{"compound": "EuLa2Ga3", "space_group": "P4/mmm", "method": "WC", "theoretical electronic band gap [eV]": 0.00}
{"compound": "Cu2ZnSnS4", "space_group": "I-42m", "system": "under uniaxial strain of +3% in the [100] direction", "method": "HSE06", "theoretical electronic band gap [eV]": 1.08}
{"compound": "Ca3Sc2O6", "space_group": "I4/mmm", "system": "at 6 gigapascals", "method": "MN12-SX", "theoretical electronic band gap [eV]": 4.33}
{"compound": "BiSb3Se4Te2", "space_group": "Cm", "method": "vdW-DF2", "theoretical electronic band gap [eV]": 0.29}
{"compound": "Zn2SiO4", "space_group": "P-3m1", "method": "HSE06", "theoretical electronic band gap [eV]": 4.35, "experiment": "Zn2SiO4 (willemite, R-3): band gap = 5.4 eV"}
{"compound": "LaSnN", "space_group": "P4/nmm", "method": "GAM", "theoretical electronic band gap [eV]": 0.00}
{"compound": "L12 Pt3Ni", "space_group": "Pm-3m", "method": "HSE06", "theoretical electronic band gap [eV]": 0.00}
{"compound": "AlBAs2", "space_group": "P-4m2", "system": "(001)-plane biaxial strain: +1.5%", "method": "r2SCAN", "theoretical electronic band gap [eV]": 0.81}
{"compound": "Ca3SeSiC2", "space_group": "Cmmm", "method": "HSE06", "theoretical electronic band gap [eV]": 1.44}
{"compound": "RbHS", "space_group": "Cmcm", "system": "at 1.5 gigapascals", "method": "MS-PBEl", "theoretical electronic band gap [eV]": 3.95}
{"compound": "Ag2SeI4", "space_group": "I4/m", "method": "optB88-vdW", "theoretical electronic band gap [eV]": 1.25}
{"compound": "MoMn2Si", "space_group": "Fm-3m", "method": "r2SCAN", "theoretical electronic band gap [eV]": 0.00}
{"compound": "GeSi2C3", "space_group": "Cm", "system": "+2% biaxial strain in the (001) plane, other dimensions held", "method": "HSE06", "theoretical electronic band gap [eV]": 1.26}
{"compound": "wurtzite BP", "method": "GFN1-xTB (tight binding)", "theoretical electronic band gap [eV]": 2.57, "experiment": "BP (sphalerite): band gap = 2.1 eV (298 K, approximate)"}
{"compound": "PdHgS2", "space_group": "P3m1", "system": "on the lattice of PtHgS2", "method": "LDA (VWN)", "theoretical electronic band gap [eV]": 0.33}
{"compound": "Ti2MoPt", "space_group": "P4/mmm", "method": "HISS", "theoretical electronic band gap [eV]": 0.00}
{"compound": "ScAlTa2O8", "space_group": "P2/m", "method": "revPBE0", "theoretical electronic band gap [eV]": 4.68}
{"compound": "white tin (Sn)", "system": "(100)-plane biaxial strain: +0.8%", "method": "OFR2", "theoretical electronic band gap [eV]": 0.00, "experiment": "unstrained Sn (I41/amd): band gap = 0 eV (a metal, no gap)"}
{"compound": "In2Al2P3Sb", "space_group": "R3m", "system": "+2% biaxial strain in the (11-20) plane", "method": "GW (G0W0 from r2SCAN)", "theoretical electronic band gap [eV]": 0.98}
{"compound": "SiGe", "space_group": "P-4m2", "method": "LDA", "theoretical electronic band gap [eV]": 0.27, "experiment": "Si0.5Ge0.5 (alloy, amorphous): optical gap = 1.45 eV (film, hydrogenated a-Si,Ge:H, about 50 at.% Ge, glow discharge, Tauc plot)"}
{"compound": "Ge2STe3", "space_group": "Cm", "method": "BEEF-vdW", "theoretical electronic band gap [eV]": 0.34}
{"compound": "Ru4Al3Ge", "space_group": "Pmmm", "method": "HISS+SOC", "theoretical electronic band gap [eV]": 0.00}
{"compound": "AgInGa4S4Se4", "space_group": "P-42m", "system": "+1.5% shear strain between [110] and [001]", "method": "TASK", "theoretical electronic band gap [eV]": 1.51}
{"compound": "HfZr2Rh6Ga3", "space_group": "Immm", "system": "at 2.5 GPa", "method": "PBEsol", "theoretical electronic band gap [eV]": 0.00}
{"compound": "Sc2In3YN6", "space_group": "C2/m", "method": "B1WC", "theoretical electronic band gap [eV]": 2.96}
{"compound": "TiCu2Pd", "space_group": "P4/mmm", "method": "HSE06", "theoretical electronic band gap [eV]": 0.00}
{"compound": "Cu2CdSnTe4", "space_group": "I-42m", "system": "-0.8% uniaxial strain along [001]", "method": "HSE06", "theoretical electronic band gap [eV]": 0.75}
{"compound": "PdAl2", "space_group": "Fm-3m", "system": "shear strain of +6.75% between the [110] and [001] directions", "method": "HSE12", "theoretical electronic band gap [eV]": 0.00}
{"compound": "Mg4AuSn", "space_group": "I422", "method": "HSE06", "theoretical electronic band gap [eV]": 0.00}
{"compound": "Zr3Zn2Sn", "space_group": "P4/mmm", "method": "PBEsol", "theoretical electronic band gap [eV]": 0.00}
{"compound": "FeRh3Al2", "space_group": "P4/mmm", "system": "+3% uniaxial strain along [100]", "method": "HSE06", "theoretical electronic band gap [eV]": 0.00}
{"compound": "TiTa2AlC2", "space_group": "P6_3/mmc", "method": "HSE06", "theoretical electronic band gap [eV]": 0.00}